First-principles data

[PBE+D3(BJ)] AlBNP [P-6m2, hexagonal]: lattice constant a = 3.158 Å, lattice constant c = 6.522 Å, density = 2.440 g/cm³, mean distance to the nearest neighbour = 1.823 Å, shortest distance from B to its first shell of neighbours = 1.823 Å, longest distance from B to its first shell of neighbours = 1.823 Å
[rSCAN] Mo3W2 [R-3m, rhombohedral], under 10 GPa: theoretical band gap = 0.00 eV
[PBE0@PBE] AlGaPSb [Pmm2, orthorhombic], under +6.75% shear between [010] and [001] (remark: doubtful: the step to a band edge, which was taken from another method's bands, may not hold here): theoretical smallest direct gap = 1.536 eV
[DFT-PBEsol] wurtzite magnesium oxide, uniaxially strained by +2.4% along [0001]: theoretical smallest direct gap = 3.429 eV; vs experiment: unstrained MgO (Fm-3m): band gap 7.7 eV (approximate)
[DFT-PBEsol] AlGa2N3 [Cc, monoclinic]: theoretical band gap = 2.47 eV; vs experiment: AlGa2N3 (alloy, P63mc): band gap 4.09 eV (film, photoluminescence peak)
[PET-OMat-S (machine-learned potential)] hexagonal niobium disilicide: volume = 14.8 Å³/atom; vs experiment: volume 14.60 Å³/atom (diffraction)
[PET-MAD-S 1.6+D3(BJ) (machine-learned potential)] In3GaTeSe3 [P3m1], -2% uniaxial strain along [0001]: volume = 29.2 Å³/atom
[DFT-PBEsol] zirconium germanate [Pmn2_1, orthorhombic], lattice parameters set to TiGeO4 values: mean electron mass = 0.62 m_e
[rev-vdW-DF2] Mo3S5Te3Ti [P3m1, trigonal]: density of states within about 0.4 eV of the Fermi level = 0.327 states/eV per atom, spin polarisation near the Fermi level = 6.76 %, largest spin moment on one atom = 0.211 μB
[rev-vdW-DF2] MoWSe4 [P-6m2] (remark: doubtful: it includes the strain energy of another functional's geometry): energy of formation = -0.59 eV/atom
[DFT-PBEsol] B2LaScSe6 [R-3, rhombohedral]: energy of formation = -0.82 eV/atom
[DFT-PBE] CNbSiTi [R3m, rhombohedral], under 10 GPa: volume = 13.0 Å³/atom
[DFT-PBEsol] B2 BePd (remark: without LO-TO splitting): top optical phonon = 383 cm-1
[DFT (r2SCAN)] Co3Ni2Si10 [C2/m], -3% uniaxial strain along [100]: theoretical band gap = 0.00 eV
[DFT-PBEsol] CrLi3S4 [P-43m, cubic]: density of states within about 0.2 eV of the Fermi level = 0.459 states/eV per atom, spin polarisation near the Fermi level = 100 %, shear modulus (Hill average) = 5.23 GPa, Young's modulus (Hill average) = 13.77 GPa, elastic constant C11 = 31.12 GPa, elastic constant C12 = 3.08 GPa
[DFT (r2SCAN)] Mg2SeTe [Pmn2_1, orthorhombic] (remark: without LO-TO splitting): top optical phonon = 297 cm-1